DFT results

According to r²SCAN, a neutral W vacancy in W2B in I4/mcm (24-atom cell) has a DOS near E_F (about ±0.4 eV) of 0.461 states/eV per atom.
According to PBEsol, the point defect Te_{Ta} in TaLaBa2O6 in R-3, #148 (site fraction 1/4) (remark: doubtful) has a total spin magnetic moment of the cell of 0.407 μ_B and a largest local magnetic moment (spin contribution) of 0.070 μ_B.
According to r²SCAN, the (11-20) facet of GaInNAs in R3m, #160 (5.6 Å thick film) has an electron affinity of 4.6 eV.
According to HSE06, the (0 1 0) facet of LuRb3F6 in C2/m, #12 (13.1 Å thick film) has a computed E_g^dir of 7.302 eV.
According to r²SCAN, Zn substituting for Ca in Ca2SnO4 in Pbam (1 in 8) (remark: doubtful: it includes the strain energy of another functional's geometry) has a substitution energy of 4.1 eV.
At the MACE-MPA-0+D3(BJ) (machine-learned potential) level, BeLiNaGeSe4 in I-4, #82 shows a volume of 22 A^3/atom.
According to GW (G₀W₀@r2SCAN), W2SSe2Te in P3m1, #156 has a computed largest gap near E_F of 0.981 eV and a computed energy of the lowest unoccupied state relative to the highest occupied state of 0.981 eV.
At the PBEsol level, the (10-10) facet of alpha-uranium trioxide in P-3m1, #164 (13.0 Å thick film) shows an ionization energy of 7.4 eV.
According to PBEsol, the (11-20) surface of Mg2HgZnS4 in P3m1 (9.9 Å film) has a surface energy of 0.4 J m-2.
At the PBEsol+U+SOC level, the point defect Co_{Ge} in rutile germanium dioxide in P4_2/mnm, #136 (site fraction 1/16) shows a total spin magnetic moment of the cell of 2.995 μ_B, a largest local magnetic moment (spin contribution) of 2.496 μ_B and a maximum absolute local orbital moment of 0.112 μ_B.
According to PBEsol, the (1 1 0) facet of FeVTa2 in P4/mmm, #123 (4.3 Å thick film) has a DOS near E_F (about ±0.2 eV) of 1.468 states/eV per atom and a largest local magnetic moment (spin contribution) of 0.000 μ_B.
At the PBEsol level, the (1 1 0) facet of Pt3Fe2Mo in P4/mmm, #123 (7.6 Å thick film) shows a surface energy of 2.7 J m-2.
At the PBEsol level, Lu2La2Te2SeS in P2/m, #10 shows a volume of 26 A^3/atom.
At the HSE06 level, the (1 0 0) facet of RhLaPF in P4/nmm, #129 (7.8 Å thick film) shows a computed energy gap of 0.0 eV.
At the LDA level, CuRbCs4Sb2 in R-3m, #166 shows a computed largest gap near E_F of 0.420 eV and a computed energy of the lowest unoccupied state relative to the highest occupied state of 0.420 eV.
At the PBEsol level, the point defect V_{Ta}⁰ in Co4Ir2MoTa in Amm2, #38 (32 atoms per supercell, pure elements as reference) (remark: doubtful) shows a formation energy E_f of 4.6 eV.
At the r²SCAN level, In4CdZn3La4Mg4 in P-43m, #215 shows a formation energy per atom of -0.4 eV/atom.
At the r²SCAN level, the point defect Si_{Ga} in Ga3Ru2La in P6/mmm, #191 (site fraction 1/18) shows an a-axis length of 5.525 angstrom, a c of 4.047 angstrom, a mean dopant-site bond length (CN = 8) of 2.603 angstrom and a per-atom volume change ΔV/V_0 of -0.223 %.
According to r2SCAN+D3(BJ)-ATM, Mg2CuAs2O8 in P-1 has a magnetic moment of 0.1 Bohr magnetons per atom.
At the PBEsol level, the (1 0 0) facet of CuNiPtTa in I-4m2, #119 (3.8 Å thick film) shows a surface energy of 2.6 J m-2.
At the HSE06 level, SnZn2Au8 in C2/m, #12 shows a DOS near E_F (about ±0.4 eV) of 0.217 states/eV per atom.
At the r²SCAN level, Bi3Eu5 in P6_3/mcm, #193 shows a DOS near E_F (about ±0.4 eV) of 2.956 states/eV per atom, a spin polarization around the Fermi energy of 99.15 % and a largest local magnetic moment (spin contribution) of 7.035 μ_B.
According to PBEsol, the point defect Li_{Ti} in Au4Ti in C2/m, #12 (site fraction 1/6) has a DOS near E_F (about ±0.4 eV) of 0.384 states/eV per atom.
At the r2SCAN+D3(BJ) level, Sb substituting for Al in wurtzite AlN in P63mc (1 in 36) shows a substitution energy of 7.3 eV.
In the lab, Si0.5Ge0.5 (alloy, amorphous) shows an optical gap of 1.45 eV (film, hydrogenated a-Si,Ge:H, about 50 at.% Ge, glow discharge, Tauc plot). At the HSE06 level, SiGe in Pmmn shows a computed largest gap near E_F of 0.721 eV and a computed energy of the lowest unoccupied state relative to the highest occupied state of 0.721 eV.
At the r2SCAN+rVV10 level, the point defect V_{Mo}⁰ (next to 2 Co, 10 Mo and 2 Ti) in CoMo6Ti in C2/m, #12 (24 atoms per supercell, pure elements as reference) (remark: doubtful: it includes the strain energy of another functional's geometry) shows a formation energy E_f of 3.2 eV.
According to HISS, the (1 0 0) facet of NiPt2Y3 in P2_1/m, #11 (10.9 Å thick film) has a computed energy gap of 0.0 eV.
When AgInTe2 (I-42d) is measured, the volume is 33.02 Å³/atom (diffraction). At the SOGGA level, chalcopyrite silver indium telluride shows a volume of 33 A^3/atom.
According to r²SCAN, the (10-11) facet of Pt4Rh in R-3m, #166 (9.5 Å thick film) has a DOS near E_F (about ±0.2 eV) of 1.745 states/eV per atom.
At the r²SCAN level, the point defect V_{Br}⁰ (2-fold site) in KBr3 (potassium tribromide) in R-3m, #166 (Br-rich environment, 32 atoms per supercell) shows a formation energy E_f of 1.4 eV.
According to PBEsol, CaPtAl2 in R3m has a volume of 21 A^3/atom.
At the TM level, a freestanding sheet of SnGeS2Se2 in Cm, #8 (1-layer) (remark: doubtful: it includes the strain energy of another functional's geometry) shows a formation energy per atom of -0.3 eV/atom.